Computed values

crystal  symmetry  system  theory  remark  cell volume per atom [Å3/atom]  experimental value
AlGa3Te3Se  Cm  (001)-plane biaxial strain: +1%  r2SCAN+D3(BJ)  -  29  -
Pb2Ge3C  Cm  -  vdW-DF3-opt2  -  24  -
Ba2TlPCl2  P-6m2  uniaxial strain ∥ [1-100]: -1.5%  MACE-MPA-0 (machine-learned potential)  -  36  -
BaBiO3  Pm-3m  at 2 GPa  OFR2  -  16  BaBiO3 (C2/m) at ambient pressure: volume = 16.42 Å³/atom (diffraction)
CaAgBi  P6_3/mmc  -  AM05  -  26  -
BaCaSbH  P6_3mc  -  PBEsol+D3  -  31  -
HfNiSi3  Cmmm  -  r2SCAN+rVV10  -  15  -
VRuPd2  P4/mmm  -  DFT (r2SCAN)  -  14  -
MgGe2  I4/mmm  -  DFT-PBEsol  -  19  -
Hf3Cu  P4/mmm  -  SevenNet-0 (machine-learned potential)  -  20  -
Pd3Fe7  C2/m  -  DFT-PBEsol  -  13  -
PbSnZnSe3  I4mm  at a pressure of 1 GPa  r2SCAN+rVV10  -  25  -
ZnCu2Al2Te6  P1  -  PET-OMat-S (machine-learned potential)  -  29  -
AsN2F5  Immm  -  rev-vdW-DF2  doubtful: two programs disagree under rev-vdW-DF2  16  -
Zr2MnIr2CuAl2  Fmm2  -  DFT-PBEsol  -  15  -
GeI3  R-3  at a pressure of 2 GPa  r2SCAN+D3(BJ)  -  37  -
CoWAs2  P63/mmc  -  r2SCAN-L  -  15  -
Ba4Rh2AgAuN2  I4/mmm  -  DFT-PBEsol  -  24  -
W5Si3  I4/mcm  -0.8% biaxial strain in the (110) plane  DFT (r2SCAN)  -  14  -
RbBaP  F-43m  -  DFT-PBEsol  -  38  -
Ti3Cu4  I4/mmm  -  DFT (r2SCAN)  -  14  volume = 13.86 Å³/atom (diffraction)
Ti4PbSb  P-6m2  -  DFT-PBEsol  -  18  -
MgHgZn3Te5  Imm2  -  DFT-PBEsol  -  30  -
In5NAs4  I4/mmm  -  DFT (LDA)  -  21  -
BiAs3Te6  P2_1/m  -  PET-MAD-S 1.6 (machine-learned potential)  -  34  -
TiNb2Mo4  R3m  -  DFT-PBEsol  -  16  -
Cu3Ag  Pmm2  -  hybrid DFT (HSE06)  -  14  -
CS2  Cmce  at a pressure of 1 GPa  r2SCAN+rVV10  -  23  -
Pt2PbGa2  P6_3/mmc  -  hybrid DFT (HSE06)  -  19  -
Sr2ZrTaO6  Fm-3m  -0.5% uniaxial strain along [110]  DFT (r2SCAN)  -  14  -
Cs2CdTiO4  I-4  -  AM05  -  20  -
ZrIr2Co  P4/mmm  (100)-plane biaxial strain: -1.2%  PET-OMat-S (machine-learned potential)  -  15  -